First-principles data

compound	symmetry	case	expt.	method	calculated Eg [eV]
Bi2Te3	R-3m	-	band gap = 0.14 eV (rhombohedral)	PBE+D3(BJ)	0.3
Cd2SSe	P6_3mc	(10-10)-oriented surface, 3.7 Å film	-	GGA-PBEsol	1.6
barium zirconium sulfide	P3m1	(11-20)-oriented surface, 4.5 Å film	bulk BaZrS3 (distorted perovskite, Pnma): band gap = 1.81 eV (ceramic, 300 K, photoluminescence)	HSE06@PBE	3.8
VNbN2	P-6m2	-	-	DFT-LDA	0.0
trigonal LN	-	-	band gap = 4.0 eV (approximate value)	PBE0@PBE	6.2
gold	-	(001)-oriented surface, 10.2 Å film	bulk Au (Fm-3m): band gap = 0 eV (a metal, no gap)	RPBE	0.0
AuCuSn2	Pnnm	(010)-oriented surface, 7.3 Å film	-	rev-vdW-DF2	0.0
Mo	Im-3m	(110) surface, 6.6 Å film	bulk Mo (Im-3m): band gap = 0 eV (a metal, no gap)	optB88-vdW	0.0